Ti2TaMoGeSi (P4mm, No. 99), 1 + 1 superlattice; DFT (PBEsol); ΔEf -0.44 eV per atom
LaAlY2Ag4 (P4/nmm, No. 129), 2 + 2 superlattice; DFT (PBEsol); ΔEf -0.27 eV per atom
V2AlC MAX phase (P63/mmc, No. 194); vdW-DF (remark: doubtful: it includes the strain energy of another functional's geometry); ΔEf -0.55 eV per atom [experiment: formation enthalpy -188.3 kJ/mol (298 K, from measured equilibrium temperature)]
CrMoB (P4/nbm, No. 125), 2 + 2 superlattice; MACE-MPA-0 (machine-learned potential); ΔEf -0.30 eV per atom
Ba4ZnCd (P4/mmm), 1 + 1 superlattice; hybrid DFT (HSE06) (remark: doubtful: it includes the strain energy of another functional's geometry); ΔEf -0.18 eV per atom
InS (Pnnm); r²SCAN+D4; ΔEf -0.75 eV per atom [experiment: formation enthalpy -138.1 kJ/mol (298.15 K)]
Rb2Pt3Se4 (Fmmm, No. 69); optB88-vdW; ΔEf -0.68 eV per atom
WPtAl (P4/nmm); MS2 (remark: doubtful: it includes the strain energy of another functional's geometry); ΔEf -0.33 eV per atom